Simulation summary

C8H6N2S6 in #14, at 1.5 GPa | HSE06+D3(BJ) | electron band mass: 0.51 m_0
TiNb2Ru4Al in #166 | PET-OMat-S (machine-learned potential) | volume per atom: 15.2 A^3/atom
CdZn2HgTe4 in #82 | DFT (r2SCAN) | volume per atom: 31.7 A^3/atom
cubic Laves phase lanthanum dialuminide in #227 | hybrid DFT (HSE06) | calculated band-gap energy: 0.00 eV [observed: band gap = 0 eV (a metal, no gap)]
Sr6SnSiNF in #216 | hybrid DFT (HSE06) | bulk modulus K: 41 GPa
K3SeF in #221, on the lattice of K3TeF | SCAN | hole effective mass mh* harmonically averaged over directions: 0.999 m_0
Fe3Ir2Ni5 in P3m1, +1.5% uniaxial strain along [0001] | DFT (r2SCAN) | magnetic moment per atom: 1.28 Bohr magnetons per atom
Co2Ti3Ge4 in #12 | hybrid DFT (HSE06) | density of states within about 0.2 eV of the Fermi energy: 0.378 states/eV per atom
C18H10Cl2O2S2 in #2, at 0.5 GPa | r2SCAN+D4 | volume per atom: 10.7 A^3/atom [observed: C18H10Cl2O2S2 (P-1) at ambient pressure: volume = 11.20 Å³/atom (130 K, diffraction)]
Ga4BPAs4 in #44 | PBE0 | calculated Eg^dir: 1.623 eV
Pb2SnZnS4 in #6 | DFT (r2SCAN) | calculated Eg^dir: 1.927 eV
SnPt4S7Se3 in P3m1, at 3 GPa | r2SCAN+D3(BJ) | a-axis length: 3.611 Å | c lattice constant: 24.80 Å | density: 8.065 g/cm3 | mean distance to the closest neighbouring atom: 2.445 Å | shortest Se–neighbor distance in the first coordination shell: 2.470 Å | first-shell Se bond distance (max.): 2.640 Å